Calculated properties

Compound  Space group  System  Theory  Remark  Result  measured
calcite-type ZnCO3  -  -  DFT-PBE  -  cell volume per atom 10 Å3/atom  volume 9.39 Å³/atom (diffraction)
Ga3As2Sb  I-4m2  -  PET-OMAD-S (machine-learned potential)  without LO-TO splitting  highest Γ-point phonon frequency 245 cm⁻¹  -
cubic BAs  F-43m  -1.5% biaxial strain in the (001) plane  revPBE  -  conduction-band effective mass 0.29 m_0  -
Y-Ag-Sn compound YAg2Sn  Fm-3m  -  DFT-PBEsol  -  theoretical VBM–CBM gap 0.0 eV  -